Q: What does r²SCAN give for TiAg (P-6m2) (3 + 3 superlattice)?
A: The average volume per atom is 17.3 Å³ per atom.
In experiments on TiAg (P4/mmm), the volume is 17.17 Å³/atom (diffraction).

Q: What does HSE give for RbSnAs (P3m1)?
A: The average volume per atom is 33.9 Å³ per atom.